DFT results

Crystal; Symmetry; Case; Method; Result; experimental value
TaNb3N4; P-6m2; -; optB86b-vdW; D(E) averaged from about 0.2 eV below to about 0.2 eV above E_F 0.081 states/eV per atom; -
In₂BiF; P4/nmm; -; LDA; D(E) averaged from about 0.2 eV below to about 0.2 eV above E_F 0.255 states/eV per atom; -
hexagonal close-packed lithium metal; -; -; PBE; "ρ_0λ within the basal plane 9.851 10⁻¹⁶ Ω m²; ρλ product along [001] 9.331 10⁻¹⁶ Ω m²"; -
AlSi₂S₆; C222; -; PBEsol; "crystal density 1.861 g/cm³; average nearest-neighbor distance 2.134 Å; cell length a 6.337 Å; unit-cell edge length b 10.64 Å; c 7.291 Å; avg. NN distance at the S site (2 neighbors) 2.170 Å"; -
GaNbSe₄; P2/m; +1.6% biaxial strain in the (100) plane; r2SCAN+rVV10; theoretical E_g 0.00 eV; -
NaLaZr₂O₆; I-42m; +1% biaxial strain in the (001) plane; PBE; strain perpendicular to the (001) plane -0.584 %; -
KCo₂Se₂; I4/mmm; at 1.5 GPa; r²SCAN; "D(E) averaged from about 0.2 eV below to about 0.2 eV above E_F 0.459 states/eV per atom; spin polarization near the Fermi level 4.99 %; largest single-site spin moment (m_max) 1.924 Bohr magnetons"; KCo2Se2 (I4/mmm): ordered moment 0.6 μB (for Co, give or take 0.1, at 3.5 K, by neutron diffraction, on a powder)
NaCl-type cesium fluoride; -; +2% biaxial strain in the (001) plane; PBEsol; wavenumber of the lowest-lying optical phonon at the Brillouin zone centre (negative if imaginary) 90.63 cm^-1; -
MoTe2; -; sheet; PBE0@PBE; theoretical minimum direct energy gap 2.280 eV; -
Hg₃Zn₃SSe₅; P3m1; -; Stillinger-Weber (force field); incompressibility 63 GPa; -
PdAu₂InSn; P3m1; -; MS2; D(E) averaged from about 0.2 eV below to about 0.2 eV above E_F 0.315 states/eV per atom; -
Li₄H₄SeSO₁₀; P1; +0.5% uniaxial strain along [100]; PBEsol; mean atomic volume 10.7 Å³ per atom; -